Computed values

DFT (PBEsol) gives hexagonal PbRh (space group #194) (using the RhSn cell parameters) a density of states at the Fermi level of 0.371 states/eV per atom and a mean Fermi velocity of 7.598 10⁵ m/s.

DFT (PBEsol) predicts that rutile tungsten dioxide (space group #136) ((001) biaxial strain, ε = +1.2%) has an energy relative to the unstrained cell of 6.517 meV/atom and a mean in-plane stress, positive in tension of 8.182 GPa.

DFT (r2SCAN) predicts that tetragonal hafnium silicon selenide (space group #129) (+2% biaxial strain in (001), no Poisson relaxation) has a mean in-plane stress, positive in tension of 5.652 GPa.

rSCAN predicts that rhombohedral ordered Ge0.7Si0.3 (space group #160) has a volume of 22.0 Å³ per atom.

DFT-LDA gives monoclinic MoW2NbSi8 (space group #10) a lattice constant a of 6.405 Å, a lattice constant b of 3.200 Å, a lattice constant c of 8.507 Å, a density of 8.029 g/cm³, a mean distance to the nearest neighbour of 2.602 Å and a β of the conventional cell of 112.1 °.

DFT (PBE) gives tetragonal ZnBaPF (space group #129) an elastic constant C13 of 35.54 GPa, an elastic constant C33 of 80.20 GPa, an elastic constant C44 of 31.05 GPa, a Poisson's ratio (Hill average) of 0.265, a longitudinal speed of sound in a polycrystal of 4.310 km/s and a transverse speed of sound in a polycrystal of 2.436 km/s.

r2SCAN+rVV10 gives orthorhombic MnNi (space group #38) (at 10 GPa) a density of states within about 0.4 eV of the Fermi level of 0.918 states/eV per atom and a largest spin moment on one atom of 2.954 μB.

DFT (PBE) predicts that Ga2NP (space group P-4m2) has a formation energy of -0.25 eV per atom.

PET-OMat-S (machine-learned potential) predicts that monoclinic PdPtGeSi (space group #4) has a volume of 16.5 Å³ per atom.

DFT (PBEsol) gives trigonal ordered Ge0.75Si0.25C (space group #156) (remark: doubtful: it includes the strain energy of another functional's geometry) a formation energy of 0.80 eV per atom.

DFT (PBE) predicts that rhombohedral AlTiPr2O6 (space group #148) (+1% uniaxial deformation along [0001], cell otherwise fixed) has a largest spin moment on one atom of 2.137 μB.

PET-MAD-S 1.6 (machine-learned potential) gives orthorhombic Ga3PBi2 (space group #44) a shear modulus (Hill average) of 30.30 GPa and a Young's modulus (Hill average) of 75.41 GPa.

DFT (PBE) gives orthorhombic ordered Hf0.25Zr0.5Ti0.25N (space group #25) (+1.5% uniaxial deformation along [100]) a density of states within about 0.2 eV of the Fermi level of 0.374 states/eV per atom, an energy relative to the unstrained cell of 2.696 meV/atom and a uniaxial stress, positive in tension of 5.046 GPa.

DFT (PBE) predicts that orthorhombic VRuHf2O8 (space group #35) has a magnetic moment of 0.08 μB per atom.

DFT (r2SCAN) predicts that orthorhombic ordered Ge0.25Si0.75O2 (space group #71) has a theoretical smallest direct gap of 4.651 eV.

hybrid DFT (HSE06) gives tetragonal cesium perrhenate (space group #141) a theoretical smallest direct gap of 5.486 eV.

SevenNet-l3i5 (machine-learned potential) gives monoclinic Ge2SiN4 (space group #11) (-2% uniaxial deformation along [100]) an energy relative to the unstrained cell of 2.977 meV/atom and a uniaxial stress, positive in tension of -3.887 GPa.

DFT (PBEsol) predicts that orthorhombic VRuO4 (space group #65) ((001) biaxial strain, ε = -0.5%) has a volume of 9.8 Å³ per atom.

As measured, unstrained CuAlSe2 (I-42d) has a band gap of 2.61 eV (diffuse reflectance). hybrid DFT (HSE06) predicts that chalcopyrite CuAlSe2 (space group I-42d) (+3% biaxial strain in the (001) plane) has a theoretical band gap of 2.13 eV.

DFT (PBE) gives tetragonal Pt2NCl (space group #115) (+1.6% biaxial strain in (001), no Poisson relaxation) an energy relative to the unstrained cell of 5.528 meV/atom and a mean in-plane stress, positive in tension of 3.663 GPa.

PET-OMAD-S (machine-learned potential) predicts that orthorhombic zinc tin nitride (space group #29) has a formation energy of -0.01 eV per atom.

PET-OMat-S (machine-learned potential) gives Zn2SSe (space group P-4m2) (+2.4% uniaxial strain along [001]) a volume of 22.0 Å³ per atom.

HSE06@PBE predicts that BaHg2Si2Se7 (space group Pc) (+2% biaxial strain in the (001) plane) has a theoretical smallest direct gap of 1.897 eV.

PET-MAD-S 1.6 (machine-learned potential) gives CuBiNF (space group P3m1) a volume of 17.0 Å³ per atom.